Formula & Symmetry & Case & Functional & Remark & Result & experiment \\
\hline
MoSn2S6 & C2/m, #12 & free-standing 2D crystal, 1L nanosheet & rev-vdW-DF2 & - & mean NN distance 2.485 angstrom; out-of-plane distance between the outermost atoms 3.074 angstrom; a-axis length 3.513 angstrom; cell length b 19.37 angstrom & - \\
rhombohedral BiI3 & R-3 & sheet, 2 layers & PBE+D3(BJ) & - & average electron effective mass 0.35 m₀ & - \\
VPt3 (111) surface & Pm-3m, #221 & film thickness 8.9 Å & DFT (PBEsol) & - & work function 5.3 eV & - \\
monoclinic ZrO2 & - & point defect S_O (4-fold site), 1/16 substitution & HSE06@PBE & - & calculated maximum bandgap in the neighbourhood of the Fermi energy 4.752 eV; calculated occupied-unoccupied gap 4.752 eV & undoped ZrO2 (P21/c): band gap = 5.5 eV \\
Zn3CdSn2O8 & Pm & - & DFT (PBE) & doubtful: it includes the strain energy of another functional's geometry & mixing enthalpy with respect to Pbam Cd2SnO4 and Pbam Zn2SnO4 37.89 meV per atom & - \\
rock-salt LaSe & Fm-3m & neutral Se vacancy, 32-atom cell & DFT (r2SCAN) & - & mean radial displacement of the defect's first coordination shell (positive outward) 0.015 angstrom; maximum displacement of a host atom from its unrelaxed position 0.015 angstrom & - \\
InVO3 & R32 & - & PW91 & - & density of states within about 0.4 eV of the Fermi energy 0.450 states/eV per atom; spin polarization near the Fermi level 98.23 %; largest local spin magnetic moment μ_spin 1.864 μ_B & - \\
SrCu2Sb2 (110) surface & P4/nmm, #129 & film thickness 9.0 Å & optB86b-vdW & - & density of states within about 0.2 eV of the Fermi energy 0.429 states/eV per atom & - \\
Co & Fm-3m & Pd substituting for Co, 1 in 27 & DFT (PBEsol) & - & a-axis length 3.485 angstrom; mean dopant–neighbour distance over the 12 closest atoms 2.512 angstrom; lattice volume change on a per-atom basis 1.721 % & - \\
wurtzite InSb (11-20) surface & - & film thickness 9.2 Å & DFT (r2SCAN) & - & γ_surf 0.4 J/m2 & - \\
Sn2PbO4 & P42/mbc & - & optB86b-vdW & doubtful: the gap is so narrow that the bands may be inverted & average electron effective mass 0.24 m₀ & - \\
InAl2Sb3 & I-4m2 & (100) surface, 8.9 Å film & hybrid DFT (HSE06) & - & electron affinity (EA) 3.8 eV & - \\
willemite-II Si3N4 & I-43d & Al substituting for Si, 1 in 12 & MACE-MPA-0 (machine-learned potential) & - & substitution energy E_sub 0.6 eV & - \\
Al2H3P3O9 & P63/m & N substituting for O (2-fold site), 1 in 18 & DFT (PBE) & - & substitution energy E_sub 5.2 eV & - \\
Ge3Sb2S3Te3 & Cm & - & PET-MAD-S 1.6 (machine-learned potential) & - & ω_max(Γ) of the simulation cell 341.0 1/cm & - \\
GeS & R3m & (11-20) surface, 7.5 Å film & DFT (PBE) & - & electron affinity (EA) 3.9 eV & GeS (Pnma): electron affinity = 4.11 eV (photoemission ionisation energy minus band gap) \\
rock-salt CaSe (110) surface & Fm-3m, #225 & film thickness 8.4 Å & DFT (PBEsol) & - & γ_surf 0.9 J/m2 & - \\
tetragonal SnO & - & free-standing 2D crystal, 2L & r2SCAN+rVV10 & - & cleavage energy E_cl 0.5 J/m2 & - \\
B2 AlIr & Pm-3m, #221 & neutral point defect Va_Al, 32-atom supercell & DFT (PBEsol) & doubtful & density of states within about 0.4 eV of the Fermi energy 0.135 states/eV per atom & - \\
Au2Cu3 (001) surface & C2/m, #12 & film thickness 11.1 Å & PET-OMat-S (machine-learned potential) & - & γ_surf 1.1 J/m2 & Cu0.6Au0.4 (alloy): mean surface energy = 0.93 J/m² (1123 K) \\
Ta2NbC3 & P-3m1, #164 & neutral point defect Va_Nb, vs. pure elements, 24 atoms/cell & DFT (PBEsol) & doubtful: it includes the strain energy of another functional's geometry & energy of formation 4.9 eV & - \\
Au & Fm-3m & (111) surface, 7.2 Å film & WC & doubtful: it includes the strain energy of another functional's geometry & γ_surf 1.0 J/m2 & Au (fcc, Fm-3m): mean surface energy = 1.4 J/m² (solid surface tension) \\
Cu2AsBr (11-20) surface & P3m1, #156 & film thickness 5.3 Å & DFT (PBEsol) & - & γ_surf 0.1 J/m2 & - \\
rock-salt PbSe & Fm-3m, #225 & neutral point defect Va_Pb, 32-atom supercell & DFT (PBE) & doubtful & net magnetic moment of the simulation cell (spin only) 0.326 μ_B; largest local spin magnetic moment μ_spin 0.020 μ_B & - \\
CdNiTiTe4 & R3m, #160 & free-standing 2D crystal, 2L & rev-vdW-DF2 & doubtful & work function 4.8 eV & - \\
In3GaN3As & Amm2, #38 & - & r2SCAN+rVV10 & - & calculated electronic band gap 0.0 eV & - \\
HgZnSSe & P3m1 & (11-20) surface, 6.1 Å film & RPBE & - & electron affinity (EA) 3.8 eV & - \\
half-Heusler LiInSn & F-43m & (110) surface, 11.8 Å film & DFT (PBEsol) & - & mean NN distance 2.874 angstrom; slab thickness between the outermost nuclei 10.07 angstrom; closest atom–atom distance 2.844 angstrom & - \\
HfMoN2 (11-20) surface & P-6m2, #187 & film thickness 7.4 Å & DFT (PBE) & - & work function 4.0 eV & - \\
ordered GaAs0.5Sb0.5 (11-20) surface & P3m1, #156 & film thickness 10.6 Å & LAK & - & valence band maximum below the vacuum level 5.0 eV & - \\
Si2CGe & P3m1, #156 & neutral point defect Cu_i, 32-atom supercell & DFT (PBEsol) & - & maximum displacement of a host atom from its unrelaxed position 0.673 angstrom & - \\
TiMo5 (101) surface & P4/mmm, #123 & film thickness 12.0 Å & MACE-MPA-0 (machine-learned potential) & - & γ_surf 3.1 J/m2 & - \\